* NbTaS₅ (space group P2/m): GGA-PBEsol electronic DOS in a window of about ±0.4 eV centered on the Fermi energy 0.561 states/eV per atom
* AuPtCs₂F₆ (space group Fm3̄m): SevenNet-l3i5 (machine-learned potential) average volume per atom 19 Å³/atom
* Ru₃CoSi₈ (space group Pm3̄m): PET-OMat-S (machine-learned potential) ΔHf -0.3 eV/atom
* brownmillerite barium indate, under uniaxial strain of -2% in the [100] direction: PET-OMat-S (machine-learned potential) average volume per atom 18 Å³/atom; vs observed: unstrained Ba2In2O5 (Ima2): volume 16.97 Å³/atom (diffraction)
* wurtzite InAs (space group P63mc): r²SCAN C44 23.29 GPa, Hill-averaged Poisson ratio 0.288, empirically estimated Vickers hardness 4.289 GPa, longitudinal sound velocity vl (polycrystalline) 4.156 km s⁻¹, shear sound speed (polycrystalline) 2.267 km s⁻¹, Debye temperature derived from elastic moduli 246.4 K; vs observed: InAs (F-43m): Poisson's ratio 0.3, longitudinal speed of sound 4.2 km/s, transverse speed of sound 2.35 km/s; InAs (sphalerite, F-43m): Vickers hardness 3.3 GPa; InAs (zincblende, F-43m): Debye temperature 250.9 K (0 K, calorimetric)
* InCd₃ (space group Immm), under uniaxial strain of +0.8% in the [100] direction: PW91 computed energy band gap 0.0 eV
* Na3TaSb2O9 (space group P-3m1): DFT-LDA ΔHf -2.2 eV/atom
* antifluorite potassium sulfide: DFT-LDA Hill-averaged shear modulus GH 11.16 GPa, Young's modulus (Voigt–Reuss–Hill average) 29.27 GPa, C11 43.10 GPa, C12 17.20 GPa, C44 10.11 GPa